Computed values

formula & symmetry & system & functional & remark & result & expt. \\
\hline
CoAg2Cu & R3m & (11-20) surface, 8.1 Å film & r2SCAN+rVV10 & - & work function Φ 4.19 eV & - \\
cubic Ba$_2$NaO$_6$At & No. 225 & - & HSE06 hybrid DFT & - & bulk modulus B 77 GPa & - \\
double perovskite strontium aluminum niobate & - & sulfur dopant on an oxygen site (SO), 1 in 24 & r2SCAN meta-GGA & - & theoretical maximum bandgap in the neighbourhood of the Fermi energy 2.931 eV; theoretical HOMO-LUMO gap 2.931 eV & - \\
CaSnF6 & Fm-3m & (001) surface, 12.7 Å film & WC & doubtful: it includes the strain energy of another functional's geometry & E$_{surf}$ 0.39 J/m^2 & - \\
trigonal ordered PtS$_{0.2}$Se$_{1.6}$Te$_{0.2}$ & No. 156 & neutral sulfur-on-platinum antisite (SPt) (site 1 of 5), 45-atom cell & optB88-vdW & - & density of states within about 0.4 eV of the Fermi energy 0.257 states/eV per atom & - \\
Mg2Y3Au3Zn & Amm2 & (010) surface, 6.5 Å film & optB88-vdW & - & work function Φ 2.86 eV & - \\
AuSn & - & (110)-oriented film, about 15 Å thick & DFT (PBEsol) & - & work function Φ 4.40 eV & - \\
cubic HfMnF$_6$ & No. 225 & niobium dopant on a hafnium site (NbHf), 1 in 4 & r2SCAN+rVV10 & doubtful: the run may have ended in a false, metastable or unconverged electronic or spin state & substitutional energy 4.42 eV & - \\
monoclinic AlGaMgO$_4$ & No. 8 & zinc dopant on an aluminum site (ZnAl) (6-fold site), 1 in 8 & TASK & - & total magnetization of the cell 0.999 μB; max. atomic spin moment m$_s$ 0.250 μB & - \\
SnZnRhIr & - & (110)-oriented film, about 9 Å thick, with Ru for the outermost Ir & r2SCAN meta-GGA & - & work function Φ 4.71 eV & - \\
orthorhombic MnIn$_2$TeO$_8$ & No. 65 & - & r2SCAN meta-GGA & - & max. atomic spin moment m$_s$ 2.640 μB & - \\
Rb2AgBiCl6 & I4/m & O substituting for Cl (4-fold site), 1 in 18 & DFT-LDA & - & substitutional energy 1.20 eV & - \\
orthorhombic PdKH & No. 63 & - & vdW-DF2 & doubtful: it includes the strain energy of another functional's geometry & ΔE$_f$ -0.37 eV per atom & - \\
V3Sn & P4/mmm & neutral Sn vacancy, 32-atom cell & r2SCAN meta-GGA & - & average outward displacement of the defect's nearest neighbors -0.107 angstrom; maximum host-atom displacement Δr$_{max}$ 0.179 angstrom & - \\
trigonal SnCdPbS$_3$(11$\bar{2}$0) & No. 156 & 8.1 Å film & HSE06 hybrid DFT & - & E$_{surf}$ 0.11 J/m^2 & - \\
tetragonal Pt$_5$MoV$_4$(110) & No. 123 & 7.6 Å film & HSEsol & doubtful: it includes the strain energy of another functional's geometry & E$_{surf}$ 3.14 J/m^2 & - \\
tetragonal Al$_5$Cu$_2$Ni$_2$Co & No. 99 & zinc dopant on an aluminum site (ZnAl) (next to 6 Al, 4 Co and 4 Cu), 1 in 20 & r2SCAN meta-GGA & - & unit cell dimension a 2.876 angstrom; lattice constant c 14.66 angstrom; average distance from the dopant site to its 14 nearest neighbors 2.674 angstrom; lattice volume change on a per-atom basis -0.104 % & - \\
cubic PtCa$_6$O$_8$ & No. 225 & neutral lithium at an interstitial site ($\mathrm{Li_{i}}$), 30-atom cell & vdW-DF2 & - & total magnetization of the cell 1 μB; max. atomic spin moment m$_s$ 0.483 μB & - \\
rhombohedral NiRuWSi$_3$ & No. 160 & - & PBEsol+DMFT & - & largest persistent d-electron local moment in the paramagnet 0.039 μB; largest unscreened (instantaneous) d-shell local moment 1.390 μB & - \\
cubic antiperovskite Ca$_3$GeO & - & chlorine dopant on an oxygen site (ClO), 1 in 8 & r2SCAN meta-GGA & doubtful: the moment doesn't fit the electron count, so bands are partly filled on this k-mesh & total magnetization of the cell 0.501 μB; max. atomic spin moment m$_s$ 0.009 μB & - \\
monoclinic CrLiGe$_2$O$_6$ & No. 15 & - & HSE06 hybrid DFT & - & cell volume per atom 11.2 A^3/atom & CrLiGe2O6 (P21/c): volume 10.79 Å³/atom (295 K, diffraction) \\
tetragonal In$_4$AgLa$_5$(101) & No. 123 & 10.9 Å film & HSE06 hybrid DFT & - & theoretical band gap 0.00 eV & - \\
hexagonal Sn$_3$Mg$_6$Sr$_2$(10$\bar{1}$0) & No. 189 & 14.9 Å film & HSE06 hybrid DFT & - & density of states within about 0.2 eV of the Fermi energy 0.249 states/eV per atom & - \\
K₂TiBr₄I₂ & C2/m, #12 & (001) facet, 6.2 Å thick film & HSE06 hybrid DFT & - & nearest-neighbor distance averaged over all atoms 2.752 angstrom; slab thickness between the outermost nuclei 3.851 angstrom; smallest interatomic separation 2.502 angstrom & - \\
tetragonal Hf$_5$CN$_4$ & No. 139 & - & DFT (PBEsol) & without LO-TO splitting & highest phonon wavenumber at q = 0 (without LO–TO splitting) 593 1/cm & - \\
rhombohedral NiFe$_3$(0001) & No. 166 & 5.7 Å film & HSE06 hybrid DFT & - & magnetic moment 2.52 Bohr magnetons per atom & - \\
tetragonal ordered Ba$_{0.75}$Ca$_{0.25}$(110) & No. 123 & 13.5 Å film & HSE06 hybrid DFT & - & density of states within about 0.2 eV of the Fermi energy 1.198 states/eV per atom & - \\
hexagonal LaInO$_3$ (lanthanum indate) & No. 194 & - & r2SCAN meta-GGA & - & cell volume per atom 15.7 A^3/atom & LaInO3 (Pnma): volume 13.97 Å³/atom (295 K, diffraction) \\
cubic Bi$_5$Se$_8$ & No. 216 & - & DFT (PBEsol) & - & minimum optical phonon frequency ω$_{min}$ at the Γ point (imaginary modes negative) 25.64 1/cm & - \\
monoclinic VHf$_3$O$_8$ & No. 12 & neutral vacant oxygen site ($\mathrm{Va_{O}}$) (site 1 of 3), 36-atom cell & TASK & - & total magnetization of the cell 5 μB; max. atomic spin moment m$_s$ 1.742 μB & - \\
monoclinic ordered Sr$_{4.5}$Ca$_{0.5}$Si$_3$ & No. 12 & - & HSEsol & - & density of states within about 0.4 eV of the Fermi energy 0.382 states/eV per atom & - \\
rhombohedral Cu$_2$Pt$_3$(0001) & No. 166 & 10.8 Å film & r2SCAN+SOC & doubtful: it includes the strain energy of another functional's geometry & E$_{surf}$ 1.10 J/m^2 & - \\